crystal, space group, case, method, remark, K0 [GPa], experiment
R8 Si, R-3, -, GFN1-xTB (tight binding), -, 72, "bulk modulus 108 GPa (Si-XII (r8), pressure derivative fixed at 5, compression)"
La2YAlO6, C2/m, -, SevenNet-0 (machine-learned potential), -, 145, -
MgSnN2, P3m1, -, PBEsol, -, 123, -
ZrAl2, Fd-3m, -, PBE, "doubtful: differences from other cells or methods may come from unequal k-meshes, smearings or other settings", 114, -
NiHfTa2O8, P2, -, MACE-MPA-0 (machine-learned potential), -, 171, -
cubic diamond (C), -, -, rev-vdW-DF2, -, 438, "bulk modulus 442 GPa (cubic, 298 K)"
CoNi3Ge2Si2, Pm, -, SevenNet-l3i5 (machine-learned potential), -, 160, -
YAlO3, R3, -, SevenNet-l3i5 (machine-learned potential), -, 131, YAlO3 (Pnma): bulk modulus 192 GPa (isothermal equation of state from diffraction to 8.8 GPa)
ScInAlN3, P3m1, "ordering with P3m1 symmetry, 25% of pairs unlike", PBEsol, -, 213, -
Mn2ZrTiO6, R3, -, MACE-MPA-0 (machine-learned potential), -, 150, -
Y2AlN3, P6_3mc, fixed In2AlN3 cell, PBEsol, -, 192, -
Nowotny–Juza LiZnN, -, -, vdW-DF-C09, -, 162, -